DFT results

Mo2N (space group P6_3/mmc, hexagonal) was studied in DFT-PBEsol, where its atomic volume equals 11.8 Å³ per atom. Experimentally, Mo2N (I41/amd) has a volume of 11.76 Å³/atom (diffraction).